First-principles data

PET-OMat-S+D3(BJ) (machine-learned potential) run on ZnSnS₃ [#156], started as P3m1 finished: volume = 22.3 Å³ per atom
LDA run on W3MoS6Se2 [Imm2], -2% biaxial strain in the (010) plane finished: volume = 17.1 Å³ per atom
PET-OMat-S (machine-learned potential) run on Pd₇Se₂ [#14] finished: volume = 16.1 Å³ per atom [experimental value: volume 15.45 Å³/atom (diffraction)]
PBEsol run on ZrTiN₂ [#12], C2/m order finished: volume = 10.6 Å³ per atom
LAK run on MoSi2-type AlAu₂ finished: volume = 17.2 Å³ per atom
PBE+D3(BJ) run on SbSBr (antimony sulfobromide) [#62], +1% biaxial strain in the (010) plane finished: volume = 26.5 Å³ per atom [experimental value: unstrained SbSBr (Pnma): volume 26.75 Å³/atom (diffraction)]
r²SCAN run on K₆ZnSe₄ [#186], +1.5% biaxial strain in the (0001) plane finished: volume = 32.8 Å³ per atom
PBE+D3(BJ) run on WMoS₂Te₂ [#187] finished: volume = 20.3 Å³ per atom
PET-OMAD-S+D3(BJ) (machine-learned potential) run on InAs (indium arsenide) finished: volume = 27.4 Å³ per atom [experimental value: volume 27.79 Å³/atom (diffraction)]
PBEsol run on VNbAs₂Cl₂ [#10] finished: volume = 19.0 Å³ per atom
r²SCAN run on TaNbN₂ [#51], -1% uniaxial strain along [010] finished: volume = 10.6 Å³ per atom
PET-OMat-S (machine-learned potential) run on Pb₄Zn₂SeTe₅ [#6], +1% uniaxial strain along [100] finished: volume = 34.6 Å³ per atom